Simulation summary

1. hexagonal CaPd$_{2}$Zn$_{3}$ in P6/mmm, No. 191: r2SCAN meta-GGA 450 nm reflectance 47 %, 550 nm reflectance 71 %, 633 nm reflectance 76 %, 650 nm reflectance 76 %
2. orthorhombic Mo$_{2}$RhPt in Pmm2, No. 25: r2SCAN meta-GGA modulus of elasticity in shear 161 GPa, elastic modulus 408 GPa, Poisson's ratio σ 0.27, density 13.8 g/cm^3, hydrostatic bulk modulus 294 GPa, elastic anisotropy index Aᵁ 0.11
3. tetragonal Nb$_{5}$Cr$_{4}$Mn in P4/mmm, No. 123: r²SCAN + spin-orbit coupling MAE per unit volume 0.11 MJ/m³, magnetocrystalline anisotropy energy 0.026 meV per magnetic atom, magnetocrystalline anisotropy field μ₀H_A 1.2 T, magnetic hardness parameter κ 1.63, theoretical limit of the magnetic energy product (BH)_max 11 kJ/m³, total spin magnetisation (μ₀M_spin) 0.23 T
4. Ca4La2Sb3O2 in I4/mmm: r²SCAN+rVV10 avg. Bader charge (Ca) 1.42 e, avg. Bader charge (La) 1.60 e, avg. Bader charge (Sb) -1.97 e, avg. Bader charge (O) -1.49 e
5. tetragonal NbPd$_{8}$ in I4/mmm, No. 139: r2SCAN meta-GGA absorptive part of the interband relative permittivity at 3 eV 20, absorptive part of the interband relative permittivity at 5 eV 5.4
6. monoclinic Cd$_{3}$Mn$_{5}$Cl$_{16}$ in Cm, No. 8: r²SCAN+U volume per atom 24.3 Å³/atom
7. CuZnCoF6 in C2/c: HSE06 hybrid DFT largest unsigned sphere-projected magnetic moment among cobalt sites 2.63 μ_B, largest unsigned sphere-projected magnetic moment among copper sites 0.84 μ_B
8. monoclinic Na$_{3}$HoI$_{6}$ in C2, No. 5: r²SCAN+rVV10 energy offset between the first and second valence bands 0.00 eV
9. orthorhombic Rb$_{2}$AgBr$_{3}$ in Pnma, No. 62: r²SCAN+rVV10 compression modulus 18 GPa; vs observed: bulk modulus 17.5 GPa (single crystal, 293 K, single-crystal X-ray diffraction in a diamond anvil cell)
10. tetragonal MoCo$_{3}$Al$_{2}$ in P4/mmm, No. 123: r2SCAN meta-GGA mean ε2 over 800–2500 nm (interband only, no Drude term) 33
11. rhombohedral Pt$_{4}$GaAl$_{3}$ in R3, No. 146: r2SCAN meta-GGA Pt 5d orbital occupancy per atom 9.0, occupied Pt 5d band center relative to the Fermi level -3.93 eV, Ga 4s orbital occupancy per atom 1.1, occupied Ga 4s band center relative to the Fermi level -7.65 eV, Ga 4p orbital occupancy per atom 2.3, occupied Ga 4p band center relative to the Fermi level -4.60 eV
12. monoclinic Sc$_{2}$Fe in C2/m, No. 12: r2SCAN meta-GGA Sc 3d orbital occupancy per atom 1.9, occupied Sc 3d band center relative to the Fermi level -1.37 eV, Fe 3d orbital occupancy per atom 6.9, occupied Fe 3d band center relative to the Fermi level -2.30 eV
13. tetragonal YScInGa in P4mm, No. 99: r2SCAN meta-GGA 450 nm reflectance 59 %, 550 nm reflectance 58 %, 633 nm reflectance 58 %, 650 nm reflectance 58 %
14. orthorhombic Ba(ClO$_{3}$)$_{2}$ in Fdd2, No. 43: r2SCAN meta-GGA electric field gradient V$_{zz}$ at Ba -3.05 ×10²¹ V/m², Ba quadrupolar asymmetry parameter η$_{Q}$ 0.38, magnitude of C$_{Q}$(Ba) 17.4 MHz, highest-frequency Ba NQR line 8.91 MHz, electric field gradient V$_{zz}$ at Cl -28.8 ×10²¹ V/m², Cl quadrupolar asymmetry parameter η$_{Q}$ 0.03
15. cubic Rb$_{3}$Bi in Fm$\bar{3}$m, No. 225: r²SCAN+rVV10 volume per atom 44.0 Å³/atom
16. monoclinic CuC$_{10}$N$_{3}$H$_{9}$Cl$_{2}$ in C2, No. 5: r²SCAN+rVV10 on-site magnetic moment m_Cu 0.60 μ_B, on-site magnetic moment m_Cl 0.07 μ_B
17. La6ZnGa in I4/mmm: r2SCAN meta-GGA volume per atom 32.6 Å³/atom
18. orthorhombic FeNi$_{2}$Pd$_{6}$ in Fmmm, No. 69: r2SCAN meta-GGA enthalpy of formation -0.10 eV atom⁻¹
19. hexagonal ScFe$_{6}$Ge$_{6}$ in P6/mmm, No. 191: r2SCAN meta-GGA largest sphere-integrated spin magnetisation 2.52 μ_B, energy of the lowest competing magnetic order relative to the lowest altermagnetic order -295 meV per magnetic atom; vs observed: ordered moment 1.52 μB (for Fe, 2 K, powder neutron diffraction)
20. orthorhombic PtAuGa in Imm2, No. 44: r2SCAN meta-GGA density of states at the Fermi level 0.34 per eV per atom
21. LaNb6Sn6 in P6/mmm, 119Sn Mössbauer spectrum: r2SCAN meta-GGA mean isomer shift δ with respect to CaSnO$_{3}$ or SnO$_{2}$ 1.81 mm/s
22. triclinic Na$_{2}$MoF$_{8}$ in P1, No. 1: r2SCAN meta-GGA hole mass 18° off the c-axis 31 mₑ
23. tetragonal Ba$_{2}$Sr$_{4}$Bi$_{3}$F$_{2}$ in I4/mmm, No. 139: r²SCAN+rVV10 density of states at the Fermi level 0.46 per eV per atom
24. SrPt2GeSb in P21/m: r2SCAN meta-GGA nearest-neighbour Pt–Ge distance 2.53 angstrom, nearest-neighbour Pt–Sb distance 2.68 angstrom, nearest-neighbour Sr–Pt distance 3.27 angstrom
25. tetragonal Sr$_{2}$Ni$_{4}$AlGe$_{3}$ in P$\bar{4}$m2, No. 115: r2SCAN meta-GGA enthalpy of formation -0.47 eV atom⁻¹
26. filled skutterudite NpFe$_{4}$P$_{12}$: r2SCAN meta-GGA P 3p orbital occupancy per atom 3.4, centre of gravity of the occupied P 3p states with respect to the top of the valence band -4.33 eV
27. monoclinic Zr$_{3}$CuGa$_{3}$ in C2/m, No. 12: r2SCAN meta-GGA magnetic moment 0.07 Bohr magnetons per atom
28. CsMnF4·2H2O in C2/c: r²SCAN+U on-site magnetic moment m_Mn 3.30 μ_B
29. Zr2OsPdSb2 in I-42d: HSE06 hybrid DFT calculated lowest direct bandgap 1.52 eV, bandgap calculated with spin–orbit coupling (SOC) 1.19 eV, calculated direct band gap with SOC 1.44 eV
30. monoclinic Ni$_{7}$Pt$_{5}$ in P2, No. 3: r2SCAN meta-GGA μ$_{0M}$ 0.56 T, degree of spin polarisation at the Fermi energy -63 %
31. tetragonal Sr$_{2}$Au$_{3}$ZnSn$_{4}$ in P$\bar{4}$m2, No. 115: r2SCAN meta-GGA mean ε2 over 800–2500 nm (interband only, no Drude term) 24
32. orthorhombic Y$_{5}$Rh$_{2}$Ir in Pbam, No. 55: r2SCAN meta-GGA density of states at the Fermi level 0.49 per eV per atom